According to r2SCAN, NiPd2O4 (Fd-3m) has a ΔH_f of -0.54 eV per atom.

As measured, PbI2 (P-3m1) has a formation enthalpy of -175 kJ/mol (298 K). According to r²SCAN+rVV10, PbI2 (P21/c) has a ΔH_f of -0.71 eV per atom.

At the r2SCAN level, KMo2F7 (C2) shows a net spin moment of 0.00 μ_B/atom.

At the HSE06 level, Ni4Th3Sb4 (I-42m) shows a calculated min. direct gap of 1.19 eV.

According to PBE, ScInF6 (P-31c) has a ΔH_f of -3.21 eV per atom.

At the r²SCAN+U+rVV10 level, V2F7 (P2_1/c) shows a ΔH_f of -3.06 eV per atom.

When K3SbS4 (Cmc21) is measured, the volume is 29.12 Å³/atom (diffraction). According to r2SCAN, orthorhombic potassium tetrathioantimonate has a mean atomic volume of 29.4 Å³ per atom.

According to r²SCAN+rVV10, Cr2YSi2 (I4/mmm) has a ΔH_f of -0.57 eV per atom.

At the HSE06 level, ZnCs2S2 (Ibam) shows a calculated min. direct gap of 3.76 eV.

According to r2SCAN, Au4K3 (R-3m) has a density of 7.27 g/cc, an energy above the convex hull of competing phases of 21 meV/atom, a cohesive energy of the solid of 2.66 eV per atom and a density of states at the Fermi level of 0.27 per eV per atom.

According to r²SCAN+U, Cr2VO6 (P-1) has a mean atomic volume of 11.5 Å³ per atom.

At the LDA against the same mixture level, lithium metaborate (LiBO2) (I-42d) (compare: mixture) shows a formation energy with respect to competing phases (LDA) of -80 meV/atom.

According to r²SCAN+U, SrMo2O16P4 (P2_1/c) has a mean atomic volume of 12.8 Å³ per atom.

According to PBEsol+DMFT at 600 K with a fixed double counting, paramagnetic, CoTl8O (R-3m) (double counting: fixed, kelvin: 600) has a DMFT spectral gap in the paramagnetic state of 0.0 eV, a largest dynamically screened local magnetic moment along a single axis in the paramagnetic phase (DMFT) of 2.7 μB and a largest DMFT instantaneous on-site magnetic moment (z component) of 2.77 μB.

According to r²SCAN+rVV10, Cs2AuO2Br (Cmcm) has a mean atomic volume of 26.1 Å³ per atom.

At the r²SCAN+U level, Rb2HfF6 (Fm-3m) shows a calculated min. direct gap of 8.12 eV.

According to r²SCAN+U, VCr3O6 (R3) (gap: own, wavelength: 589, thickness: 500) has a calculated absorption onset relative to the band gap of 0.05 eV, a calculated Kane parameter E_p for the transition across the lowest direct bandgap of 0.03 eV, a spread of the absorption onset energy E_onset between polarisations of 0.01 eV, an α at λ = 589 nm of 0.00 per μm, a theoretical maximum solar cell efficiency for a film 500 nm thick of 20.4 % and a refractive index at a wavelength of 589 nm of 2.67.

At the the Hubbard-I limit (on PBEsol, with multiplets scaled to measurement) level, EuTiBO5 (C2/c) shows an energy to transfer an electron from the filled bands into the 4f shell of 3.08 eV and a Hubbard-I lanthanide valency of 3.

At the r2SCAN level, nickel monohydride (NiH) (P6_3/mmc) shows a mean atomic volume of 6.2 Å³ per atom.

According to PBE, ZnMg2As2 (Cmc2_1) has a density of 4.32 g/cc, an energy above the convex hull of competing phases of 38 meV/atom and a cohesive energy of the solid of 2.45 eV per atom.

According to r²SCAN+D4, antimony trichloride difluoride (SbCl3F2) (I4) has a net spin moment of 0.00 μ_B/atom.

At the r2SCAN level, Lu12Ni2In3 (I4/mmm) shows a mean atomic volume of 25.2 Å³ per atom.

According to r2SCAN, Lu5NaC2O4 (C2/m) has a calculated min. direct gap of 0.70 eV.

According to r²SCAN+U, Cs3W2F9 (R3m) has a mean atomic volume of 19.7 Å³ per atom.